| Formula | Space group | Functional | Remark | Formation enthalpy [eV/atom] | measured |
|---|---|---|---|---|---|
| MgCdTeS | Cm | DFT-LDA | doubtful: it includes the strain energy of another functional's geometry | -0.79 | - |
| monoclinic In3Sb3SeTe5S3 | Cm | PBE+D3(BJ) | - | -0.29 | - |
| α-Nb2C | Pnma | DFT (PBEsol) | - | -0.58 | Nb2C (β): formation enthalpy = -195 kJ/mol (298.15 K) |
| orthorhombic PtSi | - | r2SCAN+rVV10 | doubtful: it includes the strain energy of another functional's geometry | -0.70 | formation enthalpy = -120 kJ/mol (298.15 K) |